Q: What does r²SCAN, from the Fermi surface give for Al<sub>3</sub>NiMg in P4/mmm?
A: The average plasma frequency ω<sub>p</sub> is 6.85 eV.

Task: estimate the r²SCAN, from the Fermi surface result for PdMg<sub>4</sub>Ba in Pmma.
Answer: average plasma frequency ω<sub>p</sub> 4.05 eV

Q: What does r²SCAN+rVV10, from the Fermi surface give for SnAu<sub>2</sub>Sr<sub>2</sub> in Immm?
A: The average plasma frequency ω<sub>p</sub> is 3.66 eV.

Task: estimate the r²SCAN, from the Fermi surface result for Ag<sub>2</sub>CaGe<sub>2</sub> in I4/mmm.
Answer: average plasma frequency ω<sub>p</sub> 5.44 eV

Task: estimate the r²SCAN, from the Fermi surface result for Zr<sub>4</sub>InN<sub>3</sub> in P6<sub>3</sub>/mmc.
Answer: average plasma frequency ω<sub>p</sub> 2.46 eV

Q: What does r²SCAN, from the Fermi surface give for Sr<sub>5</sub>Li<sub>6</sub> in Cmmm?
A: The average plasma frequency ω<sub>p</sub> is 3.76 eV.

Q: What does r²SCAN+rVV10, from the Fermi surface give for Th2Se3 in R-3m?
A: The average plasma frequency ω<sub>p</sub> is 2.73 eV.

Q: What does r²SCAN+rVV10, from the Fermi surface give for Ga<sub>2</sub>Ta<sub>5</sub>As in Fmmm?
A: The average plasma frequency ω<sub>p</sub> is 2.91 eV.

Q: What does r²SCAN, from the Fermi surface give for Ba4SrBi3O12 in Im-3m?
A: The average plasma frequency ω<sub>p</sub> is 1.83 eV.

Q: What does r²SCAN, from the Fermi surface give for IrNi<sub>2</sub> in Cmcm?
A: The average plasma frequency ω<sub>p</sub> is 5.01 eV.

Task: estimate the r²SCAN, from the Fermi surface result for AgLaSi<sub>2</sub> in Cmcm.
Answer: average plasma frequency ω<sub>p</sub> 3.60 eV

Task: estimate the r²SCAN, from the Fermi surface result for Hf<sub>2</sub>O in Pnnm.
Answer: average plasma frequency ω<sub>p</sub> 3.16 eV

Task: estimate the r²SCAN, from the Fermi surface result for K2Ta15O32 in R-3.
Answer: average plasma frequency ω<sub>p</sub> 0.38 eV

Q: What does r²SCAN, from the Fermi surface give for Y<sub>4</sub>SiS<sub>3</sub> in I4/mmm?
A: The average plasma frequency ω<sub>p</sub> is 4.47 eV.

Task: estimate the r²SCAN, from the Fermi surface result for scandium monotelluride in Fm-3m.
Answer: average plasma frequency ω<sub>p</sub> 5.11 eV

Task: estimate the r²SCAN+rVV10, from the Fermi surface result for strontium subnitride in R-3m.
Answer: average plasma frequency ω<sub>p</sub> 2.62 eV

Task: estimate the r²SCAN, from the Fermi surface result for Y<sub>6</sub>C<sub>2</sub>N in C2/m.
Answer: average plasma frequency ω<sub>p</sub> 2.61 eV

Q: What does r²SCAN, from the Fermi surface give for La<sub>4</sub>C<sub>5</sub>Cl<sub>2</sub> in C2/m?
A: The average plasma frequency ω<sub>p</sub> is 2.67 eV.

Task: estimate the r²SCAN+rVV10, from the Fermi surface result for Cu3GeH in Pm-3m.
Answer: average plasma frequency ω<sub>p</sub> 7.70 eV

Task: estimate the r²SCAN, from the Fermi surface result for RhNi<sub>3</sub>Si<sub>4</sub> in Pm.
Answer: average plasma frequency ω<sub>p</sub> 4.23 eV

Q: What does r²SCAN, from the Fermi surface give for Ga<sub>2</sub>V<sub>4</sub>N in I4<sub>1</sub>/amd?
A: The average plasma frequency ω<sub>p</sub> is 1.99 eV.

Task: estimate the r²SCAN+rVV10, from the Fermi surface result for AuGeTe in Pmn21.
Answer: average plasma frequency ω<sub>p</sub> 3.71 eV

Task: estimate the r²SCAN, from the Fermi surface result for Pt<sub>2</sub>Si<sub>3</sub> in P6<sub>3</sub>/mmc.
Answer: average plasma frequency ω<sub>p</sub> 6.00 eV

Q: What does r²SCAN, from the Fermi surface give for MgNi5Be4 in P4/mmm?
A: The average plasma frequency ω<sub>p</sub> is 5.57 eV.

Task: estimate the r²SCAN, from the Fermi surface result for palladium silicide in P-62m.
Answer: average plasma frequency ω<sub>p</sub> 4.45 eV
When Pd2Si (P-62m) is measured, the plasma energy is 2.8 eV (Drude fit to optical constants).

Q: What does r²SCAN+rVV10, from the Fermi surface give for Nb<sub>3</sub>SeS<sub>3</sub> in P6<sub>3</sub>/m?
A: The average plasma frequency ω<sub>p</sub> is 1.62 eV.

Task: estimate the r²SCAN, from the Fermi surface result for Ga<sub>3</sub>Rh<sub>4</sub>Ta in I4/mmm.
Answer: average plasma frequency ω<sub>p</sub> 4.16 eV

Q: What does r²SCAN, from the Fermi surface give for IrSr<sub>3</sub> in Cmcm?
A: The average plasma frequency ω<sub>p</sub> is 2.57 eV.

Q: What does r²SCAN, from the Fermi surface give for Co5Ga in P-62m?
A: The average plasma frequency ω<sub>p</sub> is 5.55 eV.

Task: estimate the r²SCAN+rVV10, from the Fermi surface result for YTlSn in I41/amd.
Answer: average plasma frequency ω<sub>p</sub> 4.03 eV

Q: What does r²SCAN, from the Fermi surface give for Sr<sub>3</sub>Ge<sub>2</sub>N<sub>2</sub> in P2<sub>1</sub>/m?
A: The average plasma frequency ω<sub>p</sub> is 2.29 eV.

Q: What does r²SCAN+rVV10, from the Fermi surface give for Sc<sub>5</sub>Sb<sub>4</sub>Te in Immm?
A: The average plasma frequency ω<sub>p</sub> is 3.03 eV.